Calculated properties

With DFT (PBEsol), we obtain for tetragonal CuFe2CoNi (P4mm) a magnetic moment of 1.4 μB per atom.

Calculations on cubic Cr3Mo5 (Im-3m) with LDA (VWN) yield a density of states within about 0.2 eV of the Fermi level of 0.695 states/eV per atom.

With DFT (PBEsol), we obtain for ScGa2AlN4 (Pm) (at 4 GPa) a volume of 12 Å³ per atom.

Calculations on Nb2Ga (I4/mmm) (on the lattice of Nb2Sn) with DFT (PBEsol) (remark: doubtful: differences from other cells or methods may come from unequal k-meshes, smearings or other settings) yield a shear modulus (Hill average) of 44.97 GPa, a Young's modulus (Hill average) of 117.6 GPa, an elastic constant C11 of 164.2 GPa, an elastic constant C12 of 92.47 GPa, an elastic constant C13 of 64.79 GPa and an elastic constant C33 of 151.6 GPa.

Calculations on tetragonal Fe4Pt (I4/m) with DFT (PBEsol) yield a formation energy of -0.1 eV per atom.

Calculations on monoclinic NbCr2Se5S (Cm) (uniaxial strain ∥ [010]: +1%) with TM yield a density of states within about 0.2 eV of the Fermi level of 0.359 states/eV per atom, a spin polarisation near the Fermi level of 39.36 % and a largest spin moment on one atom of 2.657 μB.

With DFT (PBEsol), we obtain for rhombohedral BaCdSeTe (R3m) a hole mass (harmonic mean over directions) of 0.451 m_e.

Calculations on trigonal Eu2SiN2O2 (P-3m1) with DFT (PBEsol) yield a volume of 16 Å³ per atom.

With r2SCAN meta-GGA, we obtain for tetragonal Zr2MoSi2 (P4/mbm) (+1.8% [110]/[001] shear strain) a reflectance at 589 nm of 52.70 %, a refractive index at 589 nm of 3.703, an extinction coefficient at 589 nm of 3.033, a refractive index at 193 nm of 2.334 and an extinction coefficient at 193 nm of 2.166.

Calculations on CO2 (Pbcn) with r²SCAN0 yield a calculated band gap of 9.5 eV.

Calculations on orthorhombic Ba2SnSb2 (Immm) with AM05 (remark: doubtful: it includes the strain energy of another functional's geometry) yield a formation energy of -0.8 eV per atom.

Calculations on KInS2 (C2) with DFT (PBEsol) yield a volume of 34 Å³ per atom. In experiments on KInS2 (C2/c), the volume is 27.91 Å³/atom (diffraction).

Calculations on orthorhombic MoOs3 (Pmmn) ((100) in-plane biaxial strain of +1.5%) with rev-vdW-DF2 yield a density of states within about 0.2 eV of the Fermi level of 0.785 states/eV per atom, an energy relative to the unstrained cell of 13.90 meV/atom and a mean in-plane stress, positive in tension of 10.01 GPa.

With PBEsol+U+D3(BJ), we obtain for UNI (P4/nmm) (remark: doubtful: it relaxed to a cell whose proportions differ from the given one's by over 8%) a density of states within about 0.2 eV of the Fermi level of 0.322 states/eV per atom, a spin polarisation near the Fermi level of 100 % and a largest spin moment on one atom of 1.753 μB.

Calculations on NiSi2P3 (Cm) (Cm order) with r2SCAN meta-GGA yield a density of states within about 0.4 eV of the Fermi level of 0.287 states/eV per atom and an energy relative to the Imm2 order of 54.43 meV/atom.

Calculations on SnGe8C (R3m) with r2SCAN meta-GGA yield a formation energy of 0.3 eV per atom.